Computed values

| crystal | space group | system | theory | theoretical smallest direct gap [eV] | experiment |
|---|---|---|---|---|---|
| Hf1 O4 Zr1 | P-4m2 | using the HfGeO4 cell parameters | GGA-PBE | 4.510 | - |
| Ca1 O6 Sr1 Ti2 | Cmmm | -2% (001) biaxial strain | GGA-PBE | 2.105 | - |
| ilmenite NaSbO3 | R-3 | - | GGA-PBEsol | 2.936 | band gap 3.6 eV (ilmenite) |
| Mo1 Se2 | - | nanosheet | HSE | 1.904 | - |
| Hf1 O6 Zr2 | Immm | external pressure of 12 GPa | GGA-PBE | 3.905 | - |
| Si5Ge7 | C2 | - | HSE | 1.498 | - |
| Bi1 Hf2 K1 O6 | I-42m | - | r2SCANh | 3.612 | - |
| As1 Ga3 P2 | P3m1 | - | LDA | 1.153 | - |
| In1 N4 Sc2 Y1 | P2/m | - | GGA-PBE | 0.779 | - |
| CsAu2Br3 | Cmcm | - | HSE06@PBE | 2.377 | - |
| As1 F1 Pt1 | P3m1 | external pressure of 2 GPa | GW (G0W0 from PBE) | 1.888 | - |
| willemite-II Si3N4 | - | +3.38% shear, axes [001] and [110] | r2SCAN+D4 | 4.663 | unstrained Si3N4 (c (cubic), Fd-3m): band gap 4.8 eV |
| Mg1 O4 Zn3 | Pmm2 | -0.75% (001) biaxial strain | BLYP+D3 | 1.417 | Mg0.25Zn0.75O (alloy, wurtzite, P63mc): band gap 3.8 eV (film, 300 K, optical absorption) |
| C5 Ge1 Si4 | R3m | - | HSE06+D3(BJ)-ATM | 3.651 | - |
| In1 Sb1 | F-43m | using the GaSb cell parameters | LAK | 1.181 | unstrained In1 Sb1 (sphalerite, F-43m): band gap 0.18 eV (at Γ) |
| zinc-blende AlAs | F-43m | -3% biaxial strain in the (001) plane, other dimensions held | GW (G0W0 from LDA) | 2.791 | unstrained AlAs (F-43m): smallest direct gap 3.13 eV |